Calculated properties

| crystal | space group | functional | remark | energy of formation [eV/atom] | measured |
|---|---|---|---|---|---|
| Bi2I4O13 | P212121 | BEEF-vdW | - | -0.59 | - |
| potassium indium sulfide KInS₂ | C2/c | r2SCAN meta-GGA | - | -1.17 | - |
| KClO4 | Pnma | BLYP | - | -0.50 | formation enthalpy = -432.8 kJ/mol (298.15 K) |
| In4(P2S6)3 | P21/c | BLYP | it relaxed far from the starting structure | -0.33 | - |
| barium silver germanide Ba₄Ag₃Ge₂₀ | Pm3̄n | SCAN | - | -0.32 | - |
| gold chloride AuCl₃ | P2₁/c | r2SCAN+rVV10 | - | -0.46 | formation enthalpy = -118.4 kJ/mol, or -0.3068 eV/atom (298 K) |
| cerium ruthenium silicide CeRu₂Si₂ | I4/mmm | rev-vdW-DF2 | - | -0.83 | - |
| Co2MnGe | Fm-3m | revPBE | - | -0.23 | formation enthalpy = -127 kJ/mol, or -0.328 eV per atom (give or take 0.031, at 298 K, by direct synthesis calorimetry) |
| bismuth copper sulfide BiCu₃S₃ | P2₁2₁2₁ | RPBE | - | -0.18 | formation enthalpy = -210 kJ/mol (at 298 K, by electromotive force measurements) |
| Na₆Si₃OS₈ | P2₁/c | r2SCAN meta-GGA | - | -1.38 | - |
| Mn3Ta2O8 | I41/a | B3LYP | - | -2.68 | - |
| K2WO4 | C2/m | revTPSS | - | -2.15 | formation enthalpy = -1510.3 kJ/mol |